Computed values

[HSE06] PtKCsH2 (R3m, #160): ΔHf = -0.37 eV/atom
[PBEsol] NiNb2O6 (nickel niobate) (C2/m, #12) (remark: without LO-TO splitting): ω_max(Γ) = 820 cm^-1 [measured: NiNb2O6 (columbite, orthorhombic, Pbcn): highest zone-centre phonon = 882 cm⁻¹ (powder, 300 K, micro-Raman)]
[r2SCAN] RuRh2Zn (P4/mmm): electrical resistivity at 300 K = 11.1 uOhm cm
[r2SCAN+rVV10] IrRuTiMg (F-43m, #216), +1% biaxial strain in the (111) plane: cell volume per atom = 14.6 Å^3/atom
[r2SCAN] PbSi2CGe2 (P3m1, #156): average DOS within approximately ±0.2 eV of the Fermi level = 0.046 states/eV per atom
[r2SCAN] LaSc2Ga3 (P4/mmm): cell volume per atom = 21.1 Å^3/atom
[r2SCAN+rVV10+SOC] Sn3Se4TeS (Cm, #8): hole effective mass mh* harmonically averaged over directions = 0.454 m₀
[r2SCAN] Ti4N (Pm-3m), on the lattice of Zr4N: total magnetic moment per atom = 0.23 Bohr magnetons per atom
[r2SCAN-L] PtPd2Ga (P4/mmm): average DOS within approximately ±0.2 eV of the Fermi level = 0.890 states/eV per atom, average vF = 3.260 10⁵ m/s
[PBEsol] Cd3Mg3S4Te2 (P3m1, #156): K0 = 50 GPa
[M08-SO] BiFrN2 (Fd-3m, #227), on the lattice of FrNbN2: calculated energy gap = 2.49 eV
[PBEsol] KCl (P63/mmc): min. optical phonon freq. at Γ (imag. as negative) = 59.46 cm^-1
[PBEsol] ZnHgCd2Se4 (Cm, #8), +1.6% biaxial strain in the (001) plane: cell volume per atom = 27.1 Å^3/atom
[AM05] TiCd2O4 (C2/m, #12): calculated Eg (direct) = 1.870 eV
[r2SCAN] ZrSrAs2O8 (C2/m, #12): min. optical phonon freq. at Γ (imag. as negative) = -41.21 cm^-1, mean high-frequency relative permittivity = 3.118, zero-frequency electronic refractive index (directional average) = 1.766
[r2SCAN+D3(BJ)] GeSiC2 (P-6m2, #187), at 3 GPa: ΔV/V = -7.934 %
[r2SCAN] Zr2N2O (I4/mmm, #139), +1.6% biaxial strain in the (001) plane: cell volume per atom = 18.1 Å^3/atom
[HSE12s] Sc3GaN4 (Cmmm): calculated Eg (direct) = 1.772 eV
[DD-RSH-CAM] Cu2B2S3Se (C2, #5), +2% biaxial strain in the (001) plane: calculated Eg (direct) = 2.998 eV
[r2SCAN] Ti6Zr3CN2 (C2/m, #12), +1.6% biaxial strain in the (001) plane: calculated energy gap = 0.00 eV
[PBEsol] HfGeO4 (I41/a), -1.2% uniaxial strain along [100]: static k value = 17.8
[PBEsol] Ti2Mg3 (R-3m, #166): average DOS within approximately ±0.2 eV of the Fermi level = 0.743 states/eV per atom, isotropic shear modulus μ (Hill approximation) = 22.89 GPa, Young's modulus (Voigt–Reuss–Hill average) = 61.03 GPa, second-order elastic constant C11 = 128.6 GPa, second-order elastic constant C12 = 47.14 GPa, second-order elastic constant C13 = 15.72 GPa
[rigid-ion Morse (force field)] Al2BaGe2O8 (P-3, #147) (remark: without LO-TO splitting): ω_max(Γ) = 968 cm^-1
[HSE06] GaAlB2N4 (Amm2), -1.6% biaxial strain in the (001) plane: calculated energy gap = 4.25 eV